Simulation summary

| compound | method | volume per atom [Å3/atom] | lab value |
|---|---|---|---|
| Ni3Sn-type MoRh3 | DFT (PBEsol) | 13.8 | volume = 14.02 Å³/atom (diffraction) |